[optB86b-vdW] GdFeO3 (space group Pnma) (remark: in its own antiferromagnetic order): net magnetization = 0.0 μ_B/atom [experimental value: saturation moment per atom 0.0098 μB (orthoferrite, in a saturating field, weak ferromagnetic moment of canted antiferromagnet)]
[revPBE+D3] ErAG (Er3Al5O12): length of lattice vector a = 11.970 Å [experimental value: a = 11.98 Å (garnet)]
[vdW-DF2] LaIr3 (space group R-3m): length of lattice vector a = 5.571 Å, length of lattice vector c = 27.511 Å [experimental value: a = 5.32, c = 26.34 Å (rhombohedral PuNi3 type, hexagonal setting, diffraction)]
[revPBE] Ti5Si3 (space group P63/mcm): bulk elastic modulus = 134 GPa [experimental value: bulk modulus 140 GPa (single crystal, Hill average of elastic constants measured by resonance)]
[PBE+D3] LaRh (space group Cmcm): length of lattice vector a = 3.942 Å, lattice constant b = 11.141 Å, length of lattice vector c = 4.159 Å
[optB88-vdW] Cs3Cu2I5 (space group Pnma): length of lattice vector a = 10.149 Å, lattice constant b = 11.619 Å, length of lattice vector c = 14.201 Å [experimental value: a = 10.147, b = 11.675, c = 14.386 Å (diffraction, on the paper's own axes)]
[rVV10] B2 YMg (space group Pm-3m): heat of formation = -0.1 eV atom⁻¹ [experimental value: formation enthalpy -25.2 kJ/mol (powder)]
[vdW-DF3-opt2] chalcopyrite LiGaTe2: heat of formation = -0.6 eV atom⁻¹
[HSE06+D3] AlB2-type MnB2 (space group P6/mmm): volume per atom = 8 Å³ per atom [experimental value: volume 7.93 Å³/atom (diffraction)]
[rVV10] diaspore (AlO(OH)) (space group Pnma): heat of formation = -2.4 eV atom⁻¹ [experimental value: formation enthalpy -1000 kJ/mol (evaluated fit to measured solubilities and phase equilibria)]
[r2SCAN+U] orthorhombic perovskite SmFeO3: length of lattice vector a = 5.626 Å, lattice constant b = 7.716 Å, length of lattice vector c = 5.384 Å [experimental value: a = 5.591, b = 7.711, c = 5.402 Å (295 K, powder XRD, on the paper's own axes)]
[DFT (LDA)] galenobismutite (PbBi2S4): isotropic shear modulus = 29.6 GPa, aggregate Young's modulus = 76.4 GPa, Poisson's ratio of a randomly oriented polycrystal = 0.290, second-order elastic constant C11 = 92.5 GPa, second-order elastic constant C12 = 41.0 GPa, second-order elastic constant C13 = 36.8 GPa